{"formula": "Cs2ZrF6 (caesium hexafluorozirconate)", "sg": "P-3m1", "xc": "r²SCAN", "occupied Cs p-band center [eV]": -3.81}
{"formula": "RbGeCl3 (rubidium germanium trichloride)", "sg": "R3m", "xc": "evGW0", "calculated band-gap energy [eV]": 2.92, "lab value": "RbGeCl3 (P21/m): optical gap = 3.9 eV (powder, UV-visible absorption edge)"}